DFT results

| Compound | Space group | experiment | Functional | E_form [eV per atom] |
|---|---|---|---|---|
| HfCa16Ge15N32 | I-4 | - | r2SCANh | -0.84 |
| nickel perchlorate (Ni(ClO4)2) | R-3 | - | r2SCAN+U | -0.24 |
| CdMg2SeS2 | Cmc21 | - | DFT-HSE06 | -1.28 |
| titanium germanide (Ti2Ge) | P-62m | - | DFT-r2SCAN | -0.67 |
| zirconium titanium nitride (Zr3TiN4) | R-3m | - | r2SCAN+rVV10 | -1.98 |
| La3PtI3 | I4132 | - | r2SCAN+rVV10 | -1.50 |
| praseodymium scandium cobalt arsenide (Pr3ScCo8As8) | P4/mmm | - | DFT-r2SCAN | -0.68 |
| silver copper iodide (AgCuI2) | I-42d | - | DFT-r2SCAN | -0.25 |
| joséite-B (Bi4Te2S) | - | - | r2SCAN+D4 | -0.24 |
| orthorhombic praseodymium chromite | - | - | r2SCAN+rVV10 | -3.21 |
| orthorhombic perovskite strontium plumbate | - | formation enthalpy = -949.4 kJ/mol (powder, 298.15 K, isoperibol solution calorimetry in 6M HCl) | DFT-r2SCAN | -1.93 |
| vanadium(III) fluoride (VF3) | R-3c | formation enthalpy = -3.3606 eV/atom (298.15 K) | r2SCAN+rVV10 | -3.31 |
| silver niobium oxide (Ag2Nb4O11) | Cc | - | DFT-r2SCAN | -2.42 |
| tantalum niobium boride (TaNb4B4) | I4/m | - | DFT-r2SCAN | -0.54 |
| Sr2SiSe4 | Ama2 | - | r2SCAN+rVV10 | -1.60 |
| Ra2SrOsO6 | Fm-3m | - | DFT-r2SCAN | -2.40 |
| tantalum vanadium silicide (Ta2V3Si3) | I4cm | - | DFT-r2SCAN | -0.64 |
| antimony phosphate (SbPO4) | P21/m | - | rev-vdW-DF2 | -1.96 |
| gamma-calcium orthogermanate | - | - | r2SCAN+U | -2.89 |
| scandium indium oxide (Sc3InO6) | R-3 | - | DFT-r2SCAN | -3.30 |
| TiP | Fm-3m | TiP (hexagonal, P63/mmc): formation enthalpy = -283 kJ/mol (298 K) | DFT-r2SCAN | -1.22 |
| gallium(III) selenide (Ga2Se3) | P61 | Ga2Se3 (cubic, F-43m): formation enthalpy = -408.8 kJ/mol (298 K) | DFT-r2SCAN | -0.69 |
| wolframite-type scandium niobate | - | - | r2SCAN+rVV10 | -3.41 |
| barium platinum antimonide (BaPtSb) | P-6m2 | - | DFT-r2SCAN | -1.09 |
| thallium zinc tin selenide (Tl2ZnSnSe4) | I-42m | - | DFT-HSE06 | -0.55 |
| ScIn3S6 | R3 | - | r2SCAN+rVV10 | -1.10 |
| ScIrAl5 intermetallic | P4/mmm | - | DFT-r2SCAN | -0.69 |
| cadmium zinc oxide (CdZnO2) | R-3m | - | DFT-r2SCAN | -1.35 |
| VMnFe4Si2 | R-3m | - | DFT-r2SCAN | -0.28 |
| Sr3Sc4O9 | R3 | - | DFT-r2SCAN | -3.55 |
| Nb2VC2 | C2/c | - | DFT-r2SCAN | -0.59 |
| CsAlTe3 | P21/c | - | DFT-r2SCAN | -0.81 |